How well do first-principles methods describe La6OsI10 (P-1)?

### Volume
| source | value | notes |
|---|---|---|
| GGA-PBE | 45.32 Å³/atom | calculated |
| r²SCAN+rVV10 | 41.75 Å³/atom | calculated |
| lab | 41.38 Å³/atom | 293 K, diffraction |